First-principles data

r²SCAN predicts that Cs2Se (space group Pnma) (started as P21/c) has an enthalpy of formation of -1.3 eV atom⁻¹.
PET-OMAD-S (machine-learned potential) predicts that ZnTaSb2 (space group R3m) has a modulus of rigidity (Hill average) of 1.66 GPa, an E_VRH of 4.91 GPa, an elastic constant C11 of 48.31 GPa, an elastic constant C12 of 43.29 GPa, an elastic constant C13 of 56.74 GPa and an elastic constant C33 of 78.42 GPa.
Experimentally, PtNi (P4/mmm) has a formation enthalpy of -19 kJ/mol (298 K, calorimetry). GGA-PBEsol predicts that PtNi (space group P-3m1) has an enthalpy of formation of 0.1 eV atom⁻¹.
Experiment gives Si3N4 (amorphous) a band gap of 5.0 eV (298 K). PBE0@PBE gives willemite-II trisilicon tetranitride a calculated Eg of 6.2 eV.
In experiments on unstrained Zn3In2S6 (P3m1), the volume is 22.29 Å³/atom (diffraction). rev-vdW-DF2 gives Zn3In2S6 (space group P3m1) (+0.75% uniaxial strain parallel to [1-100]) a volume of 22 Å3/atom.
PET-MAD-S 1.6 (machine-learned potential) predicts that Ba4PbTi5O15 (space group P4/mmm) has a volume of 13 Å3/atom.
SevenNet-0 (machine-learned potential) gives PtRu2CoSi4 (space group Pm) a volume of 14 Å3/atom.
GGA-PBE gives an ultrathin sheet of HfPtS2Te2 (uniaxial Δa/a0 = +0.75%, with a the shortest lattice vector) an energy difference ΔE with respect to the unstrained lattice of 0.410 meV/atom and a σ2D (uniaxial, tensile positive) of 0.442 N/m.
GGA-PBEsol predicts that Ta2NbWRu4 (space group P4mm) (at 8 GPa) has a DOS within ~0.2 eV of EF of 0.936 states/eV per atom.
Experiment gives unstrained TlSe (tetragonal, I4/mcm) a band gap of 0.73 eV (single crystal, indirect, optical absorption). r²SCAN predicts that TlSe (space group I4/mcm) (on the lattice of TlTe) has a calculated Eg of 0.0 eV.
Experiment gives TiN (Fm-3m) a shear modulus of 210 GPa (polycrystal, 298 K), a Young's modulus of 440 GPa, a C11 of 625 GPa (cubic) and a C12 of 165 GPa (cubic). GGA-PBE predicts that rock-salt TiN (space group Fm-3m) has a DOS within ~0.2 eV of EF of 0.425 states/eV per atom, an average Fermi velocity of 7.027 10⁵ m/s, a modulus of rigidity (Hill average) of 184.9 GPa, an E_VRH of 453.4 GPa, an elastic constant C11 of 571.2 GPa and an elastic constant C12 of 128.3 GPa.
r²SCAN predicts that Cd2Ge (space group Fm-3m) has an elastic constant C44 of 16.48 GPa, a Hill-averaged Poisson ratio of 0.381, a polycrystalline longitudinal sound velocity of 3.251 km s⁻¹, a S-wave velocity of the polycrystalline material of 1.427 km s⁻¹ and a Debye characteristic temperature from elastic data of 168.2 K.
PBE+D3(BJ) gives Mo4S7Se (space group P3m1) (-4.5% biaxial (0001) strain at constant perpendicular cell length) an average nearest-neighbour interatomic distance of 2.381 Å, a shortest S nearest-neighbour distance of 2.364 Å and a maximum first-shell bond length around sulfur of 2.373 Å.
MACE-MPA-0 (machine-learned potential) predicts that KLaV2O6 (space group P4/mmm) has a lowest optical phonon frequency at Γ (imaginary shown as negative) of -186.9 1/cm.
Experiment gives BiFeO3 (perovskite) a saturation moment per atom of 0.01 μB (in a saturating field, 5 K, weak ferromagnetism of canted antiferromagnet, epitaxial film, SQUID magnetometry). GGA-PBE gives rhombohedral bismuth iron oxide (space group R3c) (+1.5% biaxial (0001) strain at constant perpendicular cell length) a net magnetic moment μ of 0.0 Bohr magnetons per atom.
GGA-PBE gives an ultrathin sheet of manganese gallium sulfide (MnGa2S4) (strained +0.75% along both in-plane axes) a DOS within ~0.2 eV of EF of 0.279 states/eV per atom, a spin polarisation near the Fermi level of 17.13 %, a highest spin magnetic moment among all atomic sites of 3.898 Bohr magnetons, an energy difference ΔE with respect to the unstrained lattice of 0.476 meV/atom and an average in-plane stress (tensile positive) of 0.957 N/m.
r²SCAN gives RbLuTi2O6 (space group Amm2) an enthalpy of formation of -3.2 eV atom⁻¹.
GGA-PBE predicts that TaNbO5 (space group P2_1/m) (+0.8% (001) biaxial strain) has a maximum first-shell bond length around niobium of 2.208 Å and an out-of-plane strain ε⊥ for the (001) orientation of -0.651 %.
DFT-LDA predicts that rhombohedral potassium metaniobate (-1% (0001) biaxial strain) has a me* of 0.50 mₑ.
r²SCAN predicts that Al2PAs (space group R3m) (remark: without LO-TO splitting) has a highest phonon wavenumber at q = 0 (without LO–TO splitting) of 421 1/cm.
As measured, SiO2 (phase not stated) has a band gap of 9.0 eV (indirect). DFT-LDA gives high quartz (silicon(IV) oxide) a calculated Eg of 5.6 eV.
RPBE predicts that WVO4 (space group Pnc2) (remark: doubtful) has a volume of 11 Å3/atom.
HSE gives gadolinium orthotantalate (GdTaO4) (space group P2/c) (remark: doubtful: the step to a band edge, which was taken from another method's bands, may not hold here) a calculated Eg of 5.6 eV.
When SiC (P63mc) is measured, the formation enthalpy is -66.6 kJ/mol (4H). SevenNet-0+D3(BJ) (machine-learned potential) gives 4H-carborundum (P63mc starting geometry (form 1)) an enthalpy of formation of -0.3 eV atom⁻¹.